DFT results

## Fe₂YbGe₂ [I4/mmm, #139], (100) surface, 7.7 Å film
HISS results
computed band gap: 0.00 eV
experimental value: bulk Fe2YbGe2 (I4/mmm): band gap = 0 eV (a metal, no gap)

## 9R-barium ruthenate [R-3m, #166], Bi_Ba defect (site 2 of 2), 1 in 6
HISS results
remark: doubtful: the cells may differ in a second way, such as a distortion that only some of them made, so their differences needn't come from the stated change
density of states within about 0.4 eV of the Fermi level: 0.097 states/eV per atom